Q: What does PET-OMAD-S (machine-learned potential) give for Ag2Au6BiSb (C2)?
A: The volume is 19 Å^3/atom.

Q: What does r2SCAN give for GaLa2Te (Cmcm)?
A: The formation enthalpy is -1.3 eV atom⁻¹.

Q: What does MACE-MPA-0 (machine-learned potential) give for Ga2Ni3Zn3 (Pmmm)?
A: The lowest zone-center optical phonon frequency (negative if imaginary) is 83.51 cm-1.

Q: What does r2SCAN give for Li9Mg2CdO3 (P-3m1)?
A: The volume is 14 Å^3/atom.

Task: estimate the HSE06 result for C3Cd2HgN6 (C2/m).
Answer: theoretical smallest direct gap 2.717 eV

Task: estimate the PET-OMat-S (machine-learned potential) result for ordered Zr0.75Ti0.25Se2 (Immm).
Answer: volume 26 Å^3/atom

Task: estimate the PET-OMat-S (machine-learned potential) result for CrN2 (P63/mmc).
Answer: bulk modulus B_0 341 GPa
When CrN2 (P63/mmc) is measured, the bulk modulus is 286 GPa (in situ high-pressure X-ray diffraction).

Task: estimate the PBEsol result for ordered PbHf0.5Ti0.5O3 (P4/mmm).
Answer: orientationally averaged effective hole mass (harmonic average) 0.426 m₀ and median of the energy distribution of optical transitions 5.436 eV

Q: What does rev-vdW-DF2 give for Pt4SnS6Se4 (P3m1) (at 0.5 GPa)?
A: The volume is 20 Å^3/atom.

Task: estimate the HSE06 result for ordered Zr0.5Ti0.5O2 (I41md) (at 9 gigapascals).
Answer: theoretical band gap 4.0 eV
As measured, Zr0.5Ti0.5O2 (alloy, Pbcn) at ambient pressure has a band gap of 3.65 eV (diffuse reflectance at room temperature).

Q: What does PBEsol give for Au5In (P2/m)?
A: The theoretical band gap is 0.0 eV.

Task: estimate the LDA result for Au2HgSSe3Si (Cm).
Answer: theoretical band gap 0.3 eV